Calculated properties

r2SCAN meta-GGA gives MgZn7S6Se2 (P3m1) a unit-cell parameter a of 3.880 Å and a lattice parameter c of 25.39 Å. DFT (PBEsol) gives orthorhombic ordered ZnSe0.25Te0.75 (Amm2, no. 38) a unit-cell parameter a of 4.223 Å, a lattice parameter b of 8.438 Å and a lattice parameter c of 11.91 Å. DFT (PBEsol) predicts that tetragonal BaS (I4/mmm, no. 139) (ε_biaxial = +1%, strain plane (001)) has a unit-cell parameter a of 4.544 Å and a lattice parameter c of 6.329 Å. DFT (PBE) gives boron substituting for carbon in tetragonal TaSiC2 (P-4m2, no. 115) (1 out of 16) a unit-cell parameter a of 3.243 Å, a lattice parameter c of 4.802 Å, a doped-site bond distance d_avg, averaged over the 4 nearest neighbours of 2.090 Å and a change in average atomic volume of 0.912 %. r2SCAN+D3(BJ) predicts that monoclinic Hg3Bi2S2Cl8 (C2/m, no. 12) has a unit-cell parameter a of 13.03 Å, a lattice parameter b of 7.428 Å, a lattice parameter c of 9.296 Å and a β (conventional cell) of 117.2 degrees. Experimentally, it has a = 12.938, b = 7.383, c = 9.261 Å (on the paper's own axes). r2SCAN meta-GGA predicts that arsenic substituting for sulfur in orthorhombic K2MnS2 (Ibam, no. 72) (doped with 12.5% arsenic) (remark: not the ground state) has a unit-cell parameter a of 6.902 Å, a lattice parameter b of 12.77 Å, a lattice parameter c of 6.295 Å, a doped-site bond distance d_avg, averaged over the 2 nearest neighbours of 2.480 Å and a change in average atomic volume of 1.598 %. DFT (PBE) predicts that orthorhombic ordered Cd0.25Hg0.75Se0.5Te0.5 (Cmm2, no. 35) has a unit-cell parameter a of 9.121 Å, a lattice parameter b of 9.126 Å and a lattice parameter c of 6.458 Å. DFT (PBE) predicts that monoclinic ordered CdS0.5Se0.375Te0.125 (Pm, no. 6) has a unit-cell parameter a of 7.482 Å, a lattice parameter b of 4.322 Å and a lattice parameter c of 14.35 Å. DFT (PBEsol) gives tetragonal ordered In0.75Al0.25P (P-42m, no. 111) (ε_biaxial = -2.4%, strain plane (001)) a unit-cell parameter a of 5.655 Å and a lattice parameter c of 5.896 Å. DFT (PBE) gives trigonal NbSi2 (P3_112, no. 151) a unit-cell parameter a of 4.809 Å and a lattice parameter c of 6.613 Å. DFT (PBE) predicts that HgCd2S2Se (P3m1) has a unit-cell parameter a of 4.272 Å and a lattice parameter c of 10.48 Å. DFT (PBE) gives orthorhombic NbMoPd2Si2 (Pmn2_1, no. 31) a unit-cell parameter a of 3.718 Å, a lattice parameter b of 6.452 Å and a lattice parameter c of 7.483 Å. r2SCAN meta-GGA gives N substituting for O (4-fold site) in LiMnVO4 (Cmcm) (6.25% N) (remark: not the ground state) a unit-cell parameter a of 5.720 Å, a lattice parameter b of 8.535 Å, a lattice parameter c of 6.300 Å, a mean dopant–nearest-neighbour distance of 1.792 Å and a change in average atomic volume of -1.499 %. DFT (PBE) gives TiSiO4 (P2) a unit-cell parameter a of 5.920 Å, a lattice parameter b of 5.409 Å and a lattice parameter c of 9.377 Å. r2SCAN meta-GGA predicts that high-temperature clinoenstatite (MgSiO3) (C2/c, no. 15) has a unit-cell parameter a of 10.06 Å, a lattice parameter b of 8.700 Å and a lattice parameter c of 5.303 Å. DFT (PBEsol) predicts that silicon substituting for aluminum (next to 2 P and 2 Sb) in orthorhombic Al3PSb2 (Imm2, no. 44) (doped with 6.67% silicon) has a unit-cell parameter a of 4.250 Å, a lattice parameter b of 12.53 Å, a lattice parameter c of 5.835 Å, a doped-site bond distance d_avg, averaged over the 4 nearest neighbours of 2.510 Å and a change in average atomic volume of -0.443 %. PBE+D3(BJ) gives Sb substituting for Te in PtTe (R-3m) (25% Sb) a unit-cell parameter a of 3.965 Å, a lattice parameter c of 19.55 Å, a doped-site bond distance d_avg, averaged over the 3 nearest neighbours of 2.599 Å and a change in average atomic volume of -0.600 %. DFT (PBE) predicts that selenium substituting for chlorine in hexagonal CaHCl (P6_3/mmc, no. 194) (1 out of 8) has a unit-cell parameter a of 3.883 Å, a lattice parameter c of 8.071 Å, a doped-site bond distance d_avg, averaged over the 12 nearest neighbours of 3.019 Å and a change in average atomic volume of 0.635 %. DFT (PBE) gives zinc substituting for silver in orthorhombic ordered AgTaS1.5Te1.5 (Amm2, no. 38) (1 out of 6) a unit-cell parameter a of 8.418 Å, a lattice parameter b of 3.589 Å, a lattice parameter c of 14.84 Å, a doped-site bond distance d_avg, averaged over the 2 nearest neighbours of 2.467 Å and a change in average atomic volume of -0.530 %. DFT (PBE) gives hexagonal Ga2ScN3 (P6_3mc, no. 186) a unit-cell parameter a of 3.317 Å and a lattice parameter c of 16.02 Å. DFT (PBEsol) predicts that wurtzite CdS has a unit-cell parameter a of 4.131 Å, a lattice parameter c of 6.722 Å, a mass density of 4.830 g/cm^3, a mean nearest-neighbour (NN) spacing of 2.525 Å and an average distance d_avg from Cd to the 4 nearest atoms of 2.527 Å. When it is measured, a = 5.83 Å and the density is 4.84 g/cm³ (wurtzite). DFT (PBE) predicts that orthorhombic ordered InSe0.5S0.5 (Pmn2_1, no. 31) has a unit-cell parameter a of 4.087 Å, a lattice parameter b of 4.941 Å, a lattice parameter c of 10.86 Å, a mass density of 5.159 g/cm^3, a mean nearest-neighbour (NN) spacing of 2.587 Å and a minimum nearest-neighbour distance of 2.544 Å. DFT (PBEsol) predicts that rhombohedral Ge4Si3 (R3m, no. 160) has a unit-cell parameter a of 3.932 Å and a lattice parameter c of 67.38 Å. DFT (PBEsol) gives triclinic GeSi13 (P1, no. 1) a unit-cell parameter a of 3.859 Å, a lattice parameter b of 6.673 Å and a lattice parameter c of 11.55 Å. r2SCAN meta-GGA gives mercury substituting for indium in tetragonal Ag6InSn (P4/mmm, no. 123) (1 out of 4) a unit-cell parameter a of 5.977 Å, a lattice parameter c of 4.163 Å, a doped-site bond distance d_avg, averaged over the 12 nearest neighbours of 2.976 Å and a change in average atomic volume of -0.085 %. r2SCAN meta-GGA predicts that vanadium substituting for titanium in orthorhombic MgTiN2 (Pnma, no. 62) (doped with 12.5% vanadium) has a unit-cell parameter a of 6.053 Å, a lattice parameter b of 4.257 Å, a lattice parameter c of 7.066 Å, a doped-site bond distance d_avg, averaged over the 5 nearest neighbours of 1.999 Å and a change in average atomic volume of -0.512 %. DFT (PBEsol) predicts that Zn4SnSiO8 (I-4) has a unit-cell parameter a of 7.163 Å and a lattice parameter c of 6.751 Å. DFT (PBEsol) predicts that SiGe (P1) has a unit-cell parameter a of 3.932 Å, a lattice parameter b of 6.802 Å and a lattice parameter c of 6.804 Å. DFT (PBEsol) gives Ga substituting for In in Sc3InN4 (Pmmm) (1 in 4) a unit-cell parameter a of 3.188 Å, a lattice parameter b of 4.505 Å, a lattice parameter c of 6.332 Å, a doped-site bond distance d_avg, averaged over the 6 nearest neighbours of 2.207 Å and a change in average atomic volume of -1.593 %. r2SCAN meta-GGA gives tetragonal Ba2ZrSnO6 (P4/mmm, no. 123) a unit-cell parameter a of 4.182 Å and a lattice parameter c of 8.302 Å. PBE+D3(BJ) predicts that Zn substituting for Al (site 2 of 4) in Al4Se3S (P3m1) (1 in 16) has a unit-cell parameter a of 3.711 Å, a lattice parameter c of 15.69 Å, a doped-site bond distance d_avg, averaged over the 4 nearest neighbours of 2.459 Å and a change in average atomic volume of -1.495 %. r2SCAN meta-GGA gives Mo substituting for Nb in Nb2CIn MAX phase (P63/mmc) (1 in 16) a unit-cell parameter a of 3.179 Å, a lattice parameter c of 14.40 Å, a doped-site bond distance d_avg, averaged over the 3 nearest neighbours of 2.157 Å and a change in average atomic volume of -0.591 %.